First-principles data

crystal  space group  case  method  remark  result  lab value
Pb₂LuNbO₆  R3  compare: mixture  GGA-PBEsol  -  V_PBEsol 14.11 Å³/atom; PBEsol formation energy -2.347 eV per atom  -
Rb₂PoBr₆  Fm3̄m  compare: elements  GGA-PBEsol  -  V_PBEsol 35.32 Å³/atom; PBEsol formation energy -1.102 eV per atom  -
Gd(OH)₃  P2₁  compare: structure  GGA-PBEsol  -  V_PBEsol 8.59 Å³/atom; PBEsol formation energy -1.972 eV per atom; highest PBEsol on-site magnetic moment 6.83 Bohr magnetons  Gd(OH)3 (P63/m): volume 9.00 Å³/atom (diffraction)
Cu₂Ni(CN)₃  Cmc2₁  compare: elements  GGA-PBEsol  -  V_PBEsol 11.02 Å³/atom; PBEsol formation energy 0.501 eV per atom; highest PBEsol on-site magnetic moment 0.71 Bohr magnetons  -
AlOF  Pmmn  compare: mixture  GGA-PBEsol  -  V_PBEsol 10.93 Å³/atom; PBEsol formation energy -3.248 eV per atom  -
Sr₄Lu₆O₁₃  P2₁/m  compare: mixture  GGA-PBEsol  -  V_PBEsol 14.01 Å³/atom; PBEsol formation energy -3.332 eV per atom  -
YCo₂Si₂  I4/mmm  compare: elements  GGA-PBEsol  -  V_PBEsol 14.21 Å³/atom; PBEsol formation energy -0.904 eV per atom  -
BiTe  P-3m1  compare: elements  GGA-PBEsol  -  V_PBEsol 33.63 Å³/atom; PBEsol formation energy -0.188 eV per atom  volume 33.89 Å³/atom (diffraction), formation enthalpy -34 kJ/mol (298 K, EMF of concentration cells)
K₈Li₈Cd₃S₁₁  I4̄m2  compare: mixture  GGA-PBEsol  -  V_PBEsol 21.68 Å³/atom; PBEsol formation energy -1.123 eV per atom  -
HoNi₂Ge₂  I4/mmm  compare: elements  GGA-PBEsol  4f levels left out  V_PBEsol 15.46 Å³/atom; PBEsol formation energy -0.745 eV per atom  -
TaC  P6₃/mmc  compare: structure  GGA-PBEsol  -  V_PBEsol 11.11 Å³/atom; PBEsol formation energy -0.619 eV per atom  TaC (Fm-3m): volume 11.04 Å³/atom (diffraction), formation enthalpy -144.1 kJ/mol (298 K)
BaGdThAs₃  P3m1  compare: mixture  GGA-PBEsol  -  V_PBEsol 28.62 Å³/atom; PBEsol formation energy -1.348 eV per atom; highest PBEsol on-site magnetic moment 6.93 Bohr magnetons  -
OsGe₄P₄  P1  compare: mixture  GGA-PBEsol  -  V_PBEsol 17.98 Å³/atom; PBEsol formation energy -0.210 eV per atom  -
ReO₃Br  Cm  compare: mixture  GGA-PBEsol  -  V_PBEsol 22.37 Å³/atom; PBEsol formation energy -1.223 eV per atom  -
ordered Sr₀.₅Ca₀.₅F₂  P4/mmm  compare: mixture  GGA-PBEsol  -  V_PBEsol 14.58 Å³/atom; PBEsol formation energy -3.940 eV per atom  -
cubic perovskite CsZnF₃  -  compare: structure  GGA-PBEsol  -  V_PBEsol 14.84 Å³/atom; PBEsol formation energy -2.495 eV per atom  -
La₂O₂I  P4/nmm  compare: mixture  GGA-PBEsol  -  V_PBEsol 25.89 Å³/atom; PBEsol formation energy -2.834 eV per atom  -
RbLiMgI₄  I4̄  compare: mixture  GGA-PBEsol  -  V_PBEsol 40.99 Å³/atom; PBEsol formation energy -1.199 eV per atom  -
CaNb₂N₂  R3̄m  compare: mixture  GGA-PBEsol  -  V_PBEsol 13.35 Å³/atom; PBEsol formation energy -1.079 eV per atom  -
Ni(OH)3  R3  compare: mixture  GGA-PBEsol  -  V_PBEsol 6.66 Å³/atom; PBEsol formation energy -0.966 eV per atom; highest PBEsol on-site magnetic moment 1.00 Bohr magnetons  Ni(OH)3 (phase not stated): formation enthalpy -162.1 kcal/mol, or -1.004 eV/atom (298 K)
pyrite-type PdAs₂  -  compare: elements  GGA-PBEsol  -  V_PBEsol 17.85 Å³/atom; PBEsol formation energy -0.364 eV per atom  volume 17.87 Å³/atom (diffraction)
Lu₃Ni₂TaO₉  P2₁2₁2₁  compare: mixture  GGA-PBEsol  -  V_PBEsol 10.98 Å³/atom; PBEsol formation energy -2.661 eV per atom; highest PBEsol on-site magnetic moment 1.40 Bohr magnetons  -
D022 NbAl₃  I4/mmm  compare: elements  GGA-PBEsol  -  V_PBEsol 15.66 Å³/atom; PBEsol formation energy -0.424 eV per atom  -
ZnTiN2  P3m1  compare: structure  GGA-PBEsol  -  V_PBEsol 10.42 Å³/atom; PBEsol formation energy -0.923 eV per atom  -
full-Heusler LiPd₂Si  -  compare: mixture  GGA-PBEsol  -  V_PBEsol 12.66 Å³/atom; PBEsol formation energy -0.737 eV per atom  -
MgGaBO4  I-4  compare: elements  GGA-PBEsol  -  V_PBEsol 10.58 Å³/atom; PBEsol formation energy -2.393 eV per atom  -
Ag₃Mg₈Al₃S₁₄  P2₁  compare: mixture  GGA-PBEsol  -  V_PBEsol 22.01 Å³/atom; PBEsol formation energy -1.127 eV per atom  -
Sr(OH)₂·H₂O  Pm  compare: structure  GGA-PBEsol  -  V_PBEsol 9.53 Å³/atom; PBEsol formation energy -1.596 eV per atom  Sr(OH)2(H2O) (Pmc21): formation enthalpy -302.3 kcal/mol (298 K)
LaPtSb  P63mc  compare: elements  GGA-PBEsol  -  V_PBEsol 24.47 Å³/atom; PBEsol formation energy -1.174 eV per atom  -
PbBe(OH)₄  P2₁  compare: mixture  GGA-PBEsol  -  V_PBEsol 9.01 Å³/atom; PBEsol formation energy -1.408 eV per atom  -
Gd(OH)₃·H₂O  P2₁  compare: mixture  GGA-PBEsol  -  V_PBEsol 8.20 Å³/atom; PBEsol formation energy -1.722 eV per atom; highest PBEsol on-site magnetic moment 6.84 Bohr magnetons  -
Cs2Si2S5  I-42m  compare: structure  GGA-PBEsol  -  V_PBEsol 30.49 Å³/atom; PBEsol formation energy -1.031 eV per atom  -